Compound & Space group & System & Method & Remark & Result & lab value \\
\hline
SnSi$_3$CGe$_3$ & Pmm2, orthorhombic & - & PBEsol & - & density of states N(E) averaged over approximately E$_F$ ± 0.2 eV 0.185 states/eV per atom & - \\
B11 AgTi & - & -0.8% (110) biaxial strain & PBE & - & density of states N(E) averaged over approximately E$_F$ ± 0.2 eV 0.453 states/eV per atom; Fermi velocity averaged over the Fermi surface 3.906 10⁵ m/s; energy relative to the unstrained structure 0.707 meV per atom; average in-plane stress (tensile positive) -0.892 GPa & - \\
Bi$_2$Pd$_4$ZrCa & R$\bar{3}$m, rhombohedral & - & PBEsol & - & density of states N(E) averaged over approximately E$_F$ ± 0.2 eV 0.253 states/eV per atom & - \\
Cu$_5$Mo & Cm, monoclinic & lattice parameters set to MoRu$_5$ values & LDA & - & density of states N(E) averaged over approximately E$_F$ ± 0.2 eV 0.723 states/eV per atom & - \\
SnRu$_3$YSi & P$\bar{6}$m2, hexagonal & - & r²SCAN & - & density of states N(E) averaged over approximately E$_F$ ± 0.2 eV 0.697 states/eV per atom; spin polarization near the Fermi level -27.85 %; maximum local spin moment 0.488 Bohr magnetons & - \\
L10 NiFe & P4/mmm & started as Cmmm & PBEsol & - & density of states N(E) averaged over approximately E$_F$ ± 0.2 eV 0.631 states/eV per atom; Fermi velocity averaged over the Fermi surface 4.585 10⁵ m/s; spin polarization near the Fermi level -29.99 %; maximum local spin moment 2.517 Bohr magnetons; energy difference ΔE with respect to the P$\bar{6}$m2 phase -68.27 meV per atom & NiFe (alloy, Fm-3m): ordered moment 2.6 μB (for Fe, neutron diffuse scattering) \\
NiFeB$_2$ & Pmn2$_1$, orthorhombic & [100] axis strained uniaxially by +1.5% & PBEsol & doubtful & density of states N(E) averaged over approximately E$_F$ ± 0.2 eV 0.281 states/eV per atom & - \\
PtNiSi2 & Pmc21 & -2.4% biaxial strain in the (100) plane & PBE & - & density of states N(E) averaged over approximately E$_F$ ± 0.2 eV 0.235 states/eV per atom; energy relative to the unstrained structure 11.84 meV per atom; average in-plane stress (tensile positive) -5.983 GPa & - \\